First-principles data

Zn₂In₂O₅ (P6₃/mmc, No. 194) / GGA-PBE / length of lattice vector a: 3.477 Å / unit cell dimension c: 23.16 Å / ρ_calc: 6.030 g/cm3 / ⟨dNN⟩: 2.043 Å; vs measured: a = 3.376, c = 23.15 Å ((1,2)-type)
Ir₂CoNi₅Si₈ (Pm, No. 6), +3% biaxial strain in the (001) plane / GGA-PBE / length of lattice vector a: 5.418 Å / length of lattice vector b: 3.439 Å / unit cell dimension c: 11.35 Å / ρ_calc: 7.548 g/cm3 / ⟨dNN⟩: 2.322 Å / shortest Si nearest-neighbour distance: 2.281 Å
Fe₄Sn₂O₉F₂ (C2/m, No. 12) / r²SCAN / maximum atom-resolved spin moment: 4.030 Bohr magnetons
Rb₃Au₃Sb₂ (R-3m, No. 166), -2.25% uniaxial strain along [0001] / HSE06@PBE / computed bandgap: 1.60 eV
ordered Ba₀.₅Sr₀.₅Sn₃ (Fm-3m, No. 225) / PET-MAD-S 1.6 (machine-learned potential) / longitudinal sound speed in the polycrystalline material: 3.188 km/s / polycrystalline transverse sound velocity: 1.711 km/s / elastic Debye temperature θD: 183.6 K
PbGeC₂ (P-4m2, No. 115), +1% uniaxial strain along [110] / GGA-PBEsol / E_strained − E_unstrained: 0.733 meV atom⁻¹ / uniaxial tensile stress (negative in compression): 1.663 GPa
Ni₂HfTiO₆ (R3, No. 146), +1.6% biaxial strain in the (0001) plane / PET-OMat-S (machine-learned potential) / V/N: 11.1 Å3/atom
C₂SiN₄ (Pm, No. 6) / GGA-PBEsol / V/N: 7.4 Å3/atom
InGaScAlSe₆ (R3, No. 146) / WC / mh* (harmonic average over directions): 0.945 m₀
Cs₆OBr₄ (R-3c, No. 167), -0.75% biaxial strain in the (10-10) plane / PBE0 / computed minimum vertical band gap: 3.830 eV
ordered CdSe₀.₅Te₀.₅ (P3m1, No. 156) / PET-OMat-S (machine-learned potential) / V/N: 33.1 Å3/atom
LaAlO₃ (I4/mcm, No. 140) / PBE+D3 / V/N: 11.0 Å3/atom; vs measured: LaAlO3 (Pm-3m): volume = 11.11 Å³/atom (diffraction)
hcp Zn (P6₃/mmc, No. 194) / GGA-PBE / electronic density of states near the Fermi level (within about 0.2 eV): 0.232 states/eV per atom / mean magnitude of the group velocity on the Fermi surface: 12.80 10⁵ m/s
CoNi₂Cu (C2/m, No. 12), -1% biaxial strain in the (001) plane / GGA-PBEsol / length of lattice vector a: 8.071 Å / length of lattice vector b: 2.426 Å / unit cell dimension c: 4.338 Å / ρ_calc: 9.492 g/cm3 / ⟨dNN⟩: 2.426 Å / shortest Ni nearest-neighbour distance: 2.426 Å
Bi₂SeTe₂ (R3m, No. 160) / rev-vdW-DF2 / E_form: -0.27 eV/atom; vs measured: Bi2SeTe2 (R-3m): formation enthalpy = -112 kJ/mol
AgCo (R-3m, No. 166), on the lattice of RhCo / vdW-DF2 / electronic density of states near the Fermi level (within about 0.2 eV): 1.056 states/eV per atom / mean magnitude of the group velocity on the Fermi surface: 3.343 10⁵ m/s / spin polarization ratio near the Fermi energy: -74.11 % / maximum atom-resolved spin moment: 1.607 Bohr magnetons
Li₄SrSe₂Br₂ (P4/mmm, No. 123) / PET-MAD-S 1.6 (machine-learned potential) / polycrystalline shear modulus in the Voigt-Reuss-Hill approximation: 12.11 GPa / E_VRH: 31.31 GPa / elastic stiffness constant C11: 46.19 GPa / elastic stiffness constant C12: 16.53 GPa / elastic stiffness constant C13: 15.61 GPa / elastic stiffness constant C33: 39.42 GPa
Li₂CdSiTe₄ (I-4, No. 82), +2.25% shear strain between [100] and [001] / GGA-PBE / computed bandgap: 1.62 eV
K2NiF4-type Ca₂GeO₄ / HSE03 / computed bandgap: 4.80 eV
ScBSb₂ (P3m1, No. 156) / r²SCAN / density of states at the Fermi level: 0.699 states/eV per atom / mean magnitude of the group velocity on the Fermi surface: 2.640 10⁵ m/s
Ba₂LaNbO₆ (C2/m, No. 12), +2% biaxial strain in the (100) plane / GGA-PBE / V/N: 17.0 Å3/atom; vs measured: unstrained Ba2LaNbO6 (C2/m): volume = 16.10 Å³/atom (diffraction)
Pb₂ZrSnO₆ (P4/mmm, No. 123), at 16 GPa / r²SCAN / effective mass of electrons: 0.28 m₀
CuPt-ordered In₀.₅Ga₀.₅As / PET-MAD-S 1.6 (machine-learned potential) / V/N: 25.7 Å3/atom
HfZrVS₆ (P3m1, No. 156) / LDA / maximum atom-resolved spin moment: 1.024 Bohr magnetons